[r²SCAN] SmAu4Sn2 (space group I4/mmm): atomic volume = 21.6 Å^3/atom
[GGA-PBE] CuCr2S4 (space group Pbam, orthorhombic): atomic volume = 16.5 Å^3/atom [measured: CuCr2S4 (Fd-3m): volume = 16.91 Å³/atom (diffraction)]
[r2SCAN+U] Li3Co2Fe2O8 (space group C2/m, monoclinic): atomic volume = 8.6 Å^3/atom
[r²SCAN] CsClO3 (space group R3m, rhombohedral): atomic volume = 19.6 Å^3/atom [measured: volume = 19.67 Å³/atom (298 K, diffraction)]
[r²SCAN] CsNaF2 (space group P4/nmm): atomic volume = 19.6 Å^3/atom
[r2SCAN0] cubic perovskite CsCdF3: atomic volume = 17.7 Å^3/atom
[HSE06+D3] SrIBr (space group Pnma, orthorhombic): atomic volume = 31.7 Å^3/atom
[r²SCAN] Be2GaAlO5 (space group C2, monoclinic): atomic volume = 8.3 Å^3/atom
[r²SCAN] NaAgMoO4 (space group C2/m, monoclinic): atomic volume = 14.8 Å^3/atom
[r2SCAN+rVV10] AsSeI (space group P3m1, trigonal): atomic volume = 28.6 Å^3/atom [measured: AsSeI (P21/c): volume = 30.09 Å³/atom (diffraction)]
[r²SCAN] PbCdF6 (space group R-3, rhombohedral): atomic volume = 15.6 Å^3/atom
[GGA-PBE] K2PtC2 (space group P-3m1, trigonal): atomic volume = 24.6 Å^3/atom
[r2SCAN+D4] ScHSe2 (space group Cmc2_1, orthorhombic): atomic volume = 22.9 Å^3/atom
[r2SCAN+U] Sr3V2Re2O12 (space group P4/mmm, tetragonal): atomic volume = 12.1 Å^3/atom
[r²SCAN] MnAsTe (space group P21/c): atomic volume = 23.8 Å^3/atom
[r2SCAN+rVV10] BiRhSe (space group P2_13, cubic): atomic volume = 21.0 Å^3/atom